Computed values

- Co₅Cr₂Mn (space group Cmmm, orthorhombic): r²SCAN+rVV10 density of states within about 0.2 eV of the Fermi level 0.953 states/eV per atom
- AsCsK₂O₄ (space group I4̄2m, tetragonal), +1% uniaxial strain along [110]: MACE-MPA-0 (machine-learned potential) volume 21.4 Å³/atom
- HgS₂V (space group Pmc2₁, orthorhombic), spins alternating (100) planes: HISS net moment 0.00 μB/atom
- KTP-type O₅PRbTi, at 5 GPa: TASK (remark: doubtful) hole mass (harmonic mean over directions) 1.816 m_e
- C₄H₁₀ (space group P2₁/c, monoclinic), at 1 GPa: GLLB-SC (remark: doubtful) hole mass (harmonic mean over directions) 4.453 m_e
- TlSe-type In₀.₅Ga₀.₅Se, at 1 GPa: r2SCAN meta-GGA lattice constant a 8.017 Å, lattice constant c 6.290 Å, density 5.627 g/cm³, mean distance to the nearest neighbour 2.606 Å, shortest distance from Se to its first shell of neighbours 2.427 Å, longest distance from Se to its first shell of neighbours 2.427 Å; vs experimental value: In0.5Ga0.5Se (I4/mcm) at ambient pressure: a = 8.051, c = 6.317 Å (X-ray diffraction)
- BaSbSr (space group I4/mmm, tetragonal): r2SCAN meta-GGA volume 39.8 Å³/atom
- CoPd (space group R3̄m, rhombohedral), at 10 GPa: DFT (PBEsol) volume 12.2 Å³/atom
- Al₂Co₂Sn (space group P3̄m1, trigonal): DFT (PBEsol) density of states within about 0.2 eV of the Fermi level 0.687 states/eV per atom
- GaHg₂RbTe₄ (space group I222, orthorhombic), on the lattice of RbHg2InTe4: vdW-DF-cx calculated smallest direct gap 1.331 eV
- CdO₆Sn₅, 2D form, -0.8% biaxial strain in its plane: DFT (PBEsol) (remark: doubtful) ionization energy 4.84 eV
- Hg₃Mg₃Se₄Te₂ (space group P3m1, trigonal): SG4 volume 29.5 Å³/atom